DFT results

compound & space group & functional & result & experimental value \\
\hline
EuCo2P2 & #139 & r2SCAN & Eu-5d N(EF) per eV per Eu atom 0.46; Eu-4f N(EF) per eV per Eu atom 0.56; Co-3d N(EF) per eV per Co atom 0.65; P-3p N(EF) per eV per P atom 0.30 & - \\
Fe2CrGe & F-43m & r2SCAN & imaginary part of the interband dielectric function at 3 eV 20; imaginary part of the interband dielectric function at 5 eV 8.8 & - \\
Co4PdPt5 & #123 & r2SCAN & abs(m_spin) on Co (SOC) 2.21 μB; abs(m_spin) on Pd (SOC) 0.20 μB; abs(m_spin) on Pt (SOC) 0.38 μB; total spin magnetic moment with spin-orbit coupling 10.35 μB per formula unit & - \\
layered LiFeO2 & - & r²SCAN+U & B/G ratio 1.65; longitudinal speed of sound 7.42 km s⁻¹; shear sound velocity 4.29 km s⁻¹; average elastic wave velocity vm 4.76 km s⁻¹; Debye temperature (ΘD) 678 K; minimum lattice thermal conductivity 2.0 W/(m K) & LiFeO2 (alloy, Fm-3m): Debye temperature 592 K (calorimetric, T³ term of low-temperature heat capacity) \\
Y6Bi2AsTe3 & C2/m & r²SCAN+rVV10 & avg. Bader charge (Y) 1.69 e; avg. Bader charge (Bi) -1.77 e; avg. Bader charge (As) -2.12 e; avg. Bader charge (Te) -1.50 e & - \\
Cu2Si2As3P & C2 & r2SCAN & λ at the reflectance dip 580 nm; dip reflectivity R_dip 13 % & - \\
Ti8C3Sb2N3 & P-3m1 & r2SCAN & ΔHf -1.18 eV atom⁻¹ & - \\
LaCrTaO6 & #163 & r²SCAN+U & me* (∥ ab) 1.9 mₑ; electron effective mass along [001] 4.0 mₑ & - \\
C12H16F6N2O4V2 & #2 & r²SCAN+rVV10 & per-atom electron population of the occupied C(2p) states 2.5; centre of gravity of the occupied C 2p states with respect to the top of the valence band -6.01 eV; per-atom electron population of the occupied O(2p) states 4.8; centre of gravity of the occupied O 2p states with respect to the top of the valence band -4.33 eV; per-atom electron population of the occupied F(2p) states 5.6; centre of gravity of the occupied F 2p states with respect to the top of the valence band -5.00 eV & - \\
Na5RhO4 & C2/m & r2SCAN & mean local plus induced spin moment per Rh atom 2 μB & - \\
AgCoTe4 & C2/m & r²SCAN+rVV10 & unscreened plasma frequency 3.02 eV; r.m.s. Fermi speed 5.42 ×10⁵ m/s; λ × ρ0 31.3 ×10⁻¹⁶ Ω m²; smallest principal plasma frequency 2.00 eV; ħω_p (max) 3.47 eV; product of bulk resistivity and mean free path (ρ0λ) along the optimal axis 24.7 ×10⁻¹⁶ Ω m² & - \\
CaSnO3 & #167 & r2SCAN & electron effective mass 0.41 mₑ & - \\